Simulation summary

* rhombohedral CoFe [R-3m, rhombohedral]: GGA-PBEsol (remark: doubtful) density of states within about 0.2 eV of the Fermi level 1.259 states/eV per atom, spin polarisation near the Fermi level -35.14 %
* orthorhombic IrO5W [Amm2, orthorhombic], +2% uniaxial strain along [010], other dimensions held: r²SCAN density of states within about 0.2 eV of the Fermi level 0.230 states/eV per atom, energy relative to the unstrained cell 6.840 meV/atom, uniaxial stress, positive in tension 8.242 GPa
* rhombohedral MoNaO3 [R-3c, rhombohedral], started as R-3c: GGA-PBE density of states within about 0.2 eV of the Fermi level 0.220 states/eV per atom
* tetragonal Co2Ge2La [I4/mmm, tetragonal]: GGA-PBE density of states within about 0.2 eV of the Fermi level 0.894 states/eV per atom
* GaLiTe2, 2D sheet: GGA-PBEsol (remark: doubtful) density of states within about 0.2 eV of the Fermi level 0.288 states/eV per atom
* tetragonal CrN2Zr [P4/mmm, tetragonal], +2.25% biaxial strain in the (001) plane: r²SCAN density of states within about 0.2 eV of the Fermi level 0.348 states/eV per atom, mean Fermi velocity 5.555 10⁵ m/s, spin polarisation near the Fermi level 47.54 %, largest spin moment on one atom 3.212 μB, energy relative to the unstrained cell 15.21 meV/atom, mean in-plane stress, positive in tension 9.488 GPa
* trigonal CGePb2 [P3m1, trigonal]: DFT-LDA density of states within about 0.2 eV of the Fermi level 0.440 states/eV per atom
* Sn2SSe3 [P3m1], on the lattice of Mo2SSe3: PBE+D3(BJ) density of states within about 0.2 eV of the Fermi level 0.501 states/eV per atom
* monoclinic BiSe4V [Cm, monoclinic]: GGA-PBE density of states within about 0.2 eV of the Fermi level 0.439 states/eV per atom
* trigonal IrRu4 [P-3m1, trigonal]: GGA-PBE density of states within about 0.2 eV of the Fermi level 0.840 states/eV per atom
* tetragonal C2CrTa [P4/mmm, tetragonal]: GGA-PBE density of states within about 0.2 eV of the Fermi level 0.512 states/eV per atom, mean Fermi velocity 3.384 10⁵ m/s, spin polarisation near the Fermi level 44.99 %, shear modulus (Hill average) 181.3 GPa, Young's modulus (Hill average) 443.8 GPa, elastic constant C11 531.2 GPa
* α′-Ag3In [Pm-3m, cubic], +1.6% biaxial strain in the (111) plane, other dimensions held: WC (remark: doubtful) density of states within about 0.2 eV of the Fermi level 0.326 states/eV per atom
* cubic AlNb3 [Pm-3n, cubic], on the lattice of Nb3Pb: GGA-PBE (remark: doubtful: the average over energy may be far from the value at the Fermi level itself, and can even change the other way) density of states within about 0.2 eV of the Fermi level 1.779 states/eV per atom
* trigonal AsGaP2Sb2 [P3m1, trigonal], on the lattice of GaAl2P2As: GGA-PBE density of states within about 0.2 eV of the Fermi level 0.340 states/eV per atom
* trigonal CoIr2Si6 [P-3m1, trigonal]: vdW-DF density of states within about 0.2 eV of the Fermi level 0.330 states/eV per atom
* tetragonal HfN2Ti [P4/mmm, tetragonal], at 6 GPa: GGA-PBEsol density of states within about 0.2 eV of the Fermi level 0.382 states/eV per atom, mean Fermi velocity 7.804 10⁵ m/s
* trigonal BiGaIn2P2 [P3m1, trigonal], -1% biaxial strain in the (0001) plane: MS2 density of states within about 0.2 eV of the Fermi level 0.028 states/eV per atom
* hexagonal BNi [P63/mmc, hexagonal]: GGA-PBEsol density of states within about 0.2 eV of the Fermi level 0.548 states/eV per atom, mean Fermi velocity 3.932 10⁵ m/s
* orthorhombic S4SnZr [Cmmm, orthorhombic]: AM05 density of states within about 0.2 eV of the Fermi level 0.086 states/eV per atom
* YHfRu2 [P4/mmm], -2.4% biaxial strain in the (001) plane: PW91 density of states within about 0.2 eV of the Fermi level 0.407 states/eV per atom, mean Fermi velocity 6.898 10⁵ m/s
* tetragonal Co2KSe2 [I4/mmm, tetragonal]: GGA-PBEsol density of states within about 0.2 eV of the Fermi level 0.791 states/eV per atom, spin polarisation near the Fermi level 31.84 %, largest spin moment on one atom 0.791 μB, Drude plasma energy (mean over directions) 3.108 eV, Drude plasma energy (in the basal plane) 3.508 eV, Drude plasma energy (along c) 2.090 eV [observed: ordered moment = 0.6 μB (for Co, powder neutron diffraction)]
* hexagonal GeMnNb [P-62m, hexagonal]: vdW-DF-cx density of states within about 0.2 eV of the Fermi level 0.685 states/eV per atom, spin polarisation near the Fermi level 31.87 %, largest spin moment on one atom 0.811 μB
* TaCrAlC [P-3m1], at 15 GPa: GGA-PBEsol density of states within about 0.2 eV of the Fermi level 0.391 states/eV per atom
* rhombohedral CoS3Sn [R3c, rhombohedral], spins alternating (0001) planes: GGA-PBE density of states within about 0.2 eV of the Fermi level 0.539 states/eV per atom, largest spin moment on one atom 0.000 μB, energy relative to the ferromagnetic start 43.08 meV per Co atom
* bcc Ta: r²SCAN density of states within about 0.2 eV of the Fermi level 1.256 states/eV per atom, mean Fermi velocity 6.175 10⁵ m/s, Drude plasma energy (mean over directions) 8.852 eV, resistivity times mean free path, ρλ (mean over directions) 4.332 10⁻¹⁶ Ω m² [observed: plasma energy = 7.2 eV (295 K, Drude fit)]
* monoclinic CdPbS2 [Cm, monoclinic]: vdW-DF-cx density of states within about 0.2 eV of the Fermi level 0.080 states/eV per atom
* trigonal Ga2InN2Sb [P3m1, trigonal]: GGA-PBE density of states within about 0.2 eV of the Fermi level 0.239 states/eV per atom
* InBAs2 [P3m1]: DFT-LDA density of states within about 0.2 eV of the Fermi level 0.174 states/eV per atom, mean Fermi velocity 4.243 10⁵ m/s
* tetragonal Cd2CuMn [P4/mmm, tetragonal], +1.2% biaxial strain in the (001) plane: DFT-LDA density of states within about 0.2 eV of the Fermi level 0.580 states/eV per atom, spin polarisation near the Fermi level -50.92 %, largest spin moment on one atom 4.015 μB
* ε-NTa [P-62m, hexagonal], +1.6% uniaxial strain along [0001]: GGA-PBEsol density of states within about 0.2 eV of the Fermi level 0.099 states/eV per atom, energy relative to the unstrained cell 5.269 meV/atom, uniaxial stress, positive in tension 9.536 GPa
* La4TiCAs4 [P-6m2], at 6 GPa: optB86b-vdW (remark: doubtful) density of states within about 0.2 eV of the Fermi level 0.329 states/eV per atom
* monoclinic CN2NbZr2 [Pm, monoclinic]: LAK density of states within about 0.2 eV of the Fermi level 0.484 states/eV per atom